First-principles data

Experimentally, unstrained SiC (6H, P63mc) has a density of 3.218 g/cm³ (300 K, X-ray powder diffraction).
Task: estimate the GGA-PBEsol result for SiC (No. 156) ((0001) biaxial strain, ε = -1.5%).
Answer: lattice constant a 3.035 Å, lattice constant c 7.858 Å, density 3.187 g/cm³, mean distance to the nearest neighbour 1.781 Å, shortest distance from C to its first shell of neighbours 1.598 Å and longest distance from C to its first shell of neighbours 1.882 Å

Task: estimate the r²SCAN result for WRu2Al (No. 225).
Answer: bulk modulus 275 GPa

Task: estimate the GGA-PBE result for ZrSiC2 (R3m).
Answer: hole mass (harmonic mean over directions) 0.822 m_e

Task: estimate the GGA-PBEsol result for Ta2VNbC2 (No. 156).
Answer: formation energy -0.56 eV per atom

Task: estimate the LAK result for ZrWN (No. 129).
Answer: density of states within about 0.2 eV of the Fermi level 0.878 states/eV per atom

Task: estimate the GGA-PBEsol result for Li2Zn2AsP (No. 115) (2/2 SL).
Answer: formation energy -0.52 eV per atom

Q: What does GGA-PBEsol give for antifluorite Li2Se ((111) biaxial strain, ε = -1%)?
A: The lowest optical phonon at the zone centre (negative if imaginary) is 288.2 cm⁻¹, the mean lattice thermal conductivity at 300 K is 12.09 W/(m K), the lattice thermal conductivity across the c axis at 300 K is 12.20 W/(m K), the lattice thermal conductivity along the c axis at 300 K is 11.89 W/(m K) and the mean lattice thermal conductivity at 300 K with a single isotope of each element is 13.33 W/(m K).

Task: estimate the PBE+D3(BJ) result for CaSn2Ge2 (No. 164).
Answer: formation energy -0.26 eV per atom

Task: estimate the GGA-PBEsol result for L12 Cu3Pd.
Answer: density of states within about 0.4 eV of the Fermi level 0.363 states/eV per atom, shear modulus (Hill average) 57.61 GPa, Young's modulus (Hill average) 155.9 GPa, highest zone-centre vibration of the computed cell 250.0 cm⁻¹, energy of mixing from Pd and Cu in the Fm-3m structure -100.1 meV/atom and Poisson's ratio (Hill average) 0.353

Experimentally, ScP (Fm-3m) at ambient pressure has a volume of 18.74 Å³/atom (diffraction).
Task: estimate the MACE-MPA-0 (machine-learned potential) result for B1 ScP (at 16 GPa).
Answer: volume 16.6 Å³ per atom

As measured, Na3Sb (hexagonal, P63/mmc) has a band gap of 1.1 eV (n-type photocathode).
Task: estimate the PBE0@PBE result for hexagonal Na3Sb (P63/mmc) (+2% biaxial strain in the (0001) plane).
Answer: calculated band gap 1.52 eV

Q: What does PET-OMAD-S (machine-learned potential) give for GaAl3As4 (No. 115)?
A: The bulk modulus is 66 GPa.

Task: estimate the PET-MAD-S 1.6 (machine-learned potential) result for AuCu2In (P-3m1) (remark: without LO-TO splitting).
Answer: highest zone-center phonon 212 cm⁻¹

Q: What does HSE06@PBE give for CaZn2As2 (No. 164) (at 6 GPa)?
A: The calculated smallest direct gap is 1.424 eV.

Q: What does CHGNet 0.3.0 (machine-learned potential) give for CsCl-type LuAu ((001) biaxial strain, ε = +3%)?
A: The energy relative to the unstrained cell is 8.392 meV/atom and the mean in-plane stress, positive in tension is 2.050 GPa.

Q: What does LAK give for GaInN2 (No. 115)?
A: The volume is 13.9 Å³ per atom.